Simulation summary

* strontium titanium hafnium oxide (Sr₂TiHfO₆) (space group Amm2), biaxial ε_∥ = +1%, (001) plane: DFT (PBE) volume 13.6 Å^3/atom
* gallium telluride (Ga₇Te₁₀) (space group R32): MACE-MPA-0 (machine-learned potential) volume 33.5 Å^3/atom; vs measured: volume 31.10 Å³/atom (diffraction)
* Zr₄Si₃Ge (space group P2/m): PET-OMAD-S (machine-learned potential) volume 17.9 Å^3/atom
* scandium gallium oxide (ScGaO₃) (space group R3c): PET-OMat-S (machine-learned potential) volume 11.0 Å^3/atom
* rock-salt TiN, biaxial ε_∥ = +1.5%, (110) plane: GFN1-xTB (tight binding) volume 9.3 Å^3/atom; vs measured: unstrained TiN (Fm-3m): volume 9.49 Å³/atom (diffraction)
* Pd4S5F3 (space group Imm2), at 6 GPa: DFT (PBE) volume 16.1 Å^3/atom
* tin germanide (SnGe) (space group Fmmm), biaxial ε_∥ = +3%, (001) plane: MACE-MPA-0 (machine-learned potential) volume 24.1 Å^3/atom
* alpha-CoSO₄, biaxial ε_∥ = -1.2%, (100) plane: SevenNet-0 (machine-learned potential) volume 11.3 Å^3/atom; vs measured: unstrained CoSO4 (Pnma): volume 11.45 Å³/atom (diffraction)